Within HSE06, tetragonal CaO3Ti is found to have a theoretical bandgap of 3.84 eV. Experimentally, CaO3Ti (perovskite) has a band gap of 3.5 eV (approximate value).
The (11-20) surface of Sc3GeS2 (space group P-3m1) (5.6 Å film) was studied in HSE06, where its theoretical bandgap equals 0.00 eV.
A two-dimensional (2D) nanosheet of SSeW (space group Pnnm, no. 58) (1-layer slab) was studied in sX-LDA, where its theoretical bandgap equals 1.92 eV. Measurements on SSeW (P3m1) find an optical gap of 1.9 eV (film, 1 layer, 0 K, photoluminescence).
Within r2SCAN, AlLiS2 (space group R3m, no. 160) is found to have a theoretical bandgap of 2.81 eV.
CoPt3Ni2 (space group Cmmm) was studied in WC, where its theoretical bandgap equals 0.00 eV.
Within DD-RSH-CAM, AgPbS4SnY (space group P2/m, no. 10) is found to have a theoretical bandgap of 1.21 eV.
The (11-20) face of CN3Nb2Ta2 (space group P-3m1, no. 164) (slab thickness = 6.1 Å) was studied in HSE12, where its theoretical bandgap equals 0.00 eV.
The (110) face of AgHfZr (space group I4mm, no. 107) (slab thickness = 4.5 Å) was studied in HSE06, where its theoretical bandgap equals 0.00 eV.
The (100) face of Al4Ca (space group I4/mmm, no. 139) (slab thickness = 8.6 Å) was studied in HSE06, where its theoretical bandgap equals 0.00 eV.
The (010) surface of Sc6PAs5 (space group C2/m) (11.4 Å film) was studied in HSE06, where its theoretical bandgap equals 0.00 eV.
Within HSE06, the (010) surface of CuZn3Ga (space group Cmcm) (5.7 Å film) is found to have a theoretical bandgap of 0.00 eV.
Within HSE06, Mg3PdAl3Ge2 (space group P-62m) is found to have a theoretical bandgap of 0.00 eV.
Within rVV10, a two-dimensional (2D) nanosheet of GaIn5Se5Te (space group Cm, no. 8) (1-layer slab) is found to have a theoretical bandgap of 1.11 eV.
Within HSE03, CuRh3 (space group I4/mmm, no. 139) is found to have a theoretical bandgap of 0.00 eV.
Within revTPSS, K2Pd3Te4 (space group Fmmm, no. 69) is found to have a theoretical bandgap of 0.24 eV.
Within DD-RSH-CAM, AsO4Y (space group P6_222, no. 180) is found to have a theoretical bandgap of 9.01 eV.
Within HSE06, S2SnSr (space group Pmn2_1, no. 31) is found to have a theoretical bandgap of 0.92 eV.
Ca5Ga4P8Sr (space group C2, no. 5) was studied in r2SCAN+D3(BJ), where its theoretical bandgap equals 1.31 eV.
Within HSE06, BiS2SbSc4 (space group C2/c, no. 15) is found to have a theoretical bandgap of 0.00 eV.
Within r2SCAN, the (010) face of Ga2O7Ti2 (space group P2_1/c, no. 14) (slab thickness = 9.8 Å) is found to have a theoretical bandgap of 3.02 eV.
Within HISS, BCaIr (space group C2/m, no. 12) is found to have a theoretical bandgap of 0.00 eV.
SrCaO2 (space group P4/mmm) was studied in HSE06, where its theoretical bandgap equals 4.94 eV.
Within r2SCAN+D3(BJ), Cd4LaMg2Y (space group P4/mmm, no. 123) is found to have a theoretical bandgap of 0.00 eV.
Within HSE06, the (100) face of Au4Cu3 (space group I4/mmm, no. 139) (slab thickness = 4.4 Å) is found to have a theoretical bandgap of 0.00 eV.